Computed values

## ordered AlAs0.2Sb0.8 (#160)
DFT-LDA results
remark: doubtful: it includes the strain energy of another functional's geometry
heat of formation: -0.17 eV per atom

## Ti2AgCu (P4mm)
RPA@r2SCAN results
heat of formation: -0.08 eV per atom

## Y2ScCu2AgO6 (C2)
DFT (PBEsol) results
mean electronic dielectric constant ε∞: 5.416
long-wavelength index of refraction (isotropic average): 2.327

## rock-salt yttrium nitride (#225), +1.5% biaxial strain in the (001) plane
HSE06 hybrid DFT results
average volume per atom: 14.9 Å³ per atom
measured: unstrained YN (Fm-3m): volume 14.50 Å³/atom (diffraction)

## Nb2O5 (Fdd2)
r2SCAN meta-GGA results
remark: doubtful: it relaxed to a cell whose proportions differ from the given one's by over 8%
calculated minimum vertical band gap: 4.402 eV
measured: Nb2O5 (orthorhombic T-phase, Pbam): band gap 3.42 eV (powder, UV-vis spectroscopy)

## hexagonal tungsten disilicide (#180)
AM05 results
remark: without LO-TO splitting
maximum zone-center phonon frequency (no LO-TO splitting): 430 cm⁻¹
measured: WSi2 (I4/mmm): highest zone-centre phonon 450 cm⁻¹ (film, Raman scattering)

## Hf4Ni (#87), at 6 GPa
OFR2 results
DOS within ~0.2 eV of EF: 1.223 states/eV per atom

## KSrRhH6 (#216), +2% biaxial strain in the (110) plane
r2SCAN+D3(BJ)-ATM results
average volume per atom: 12.9 Å³ per atom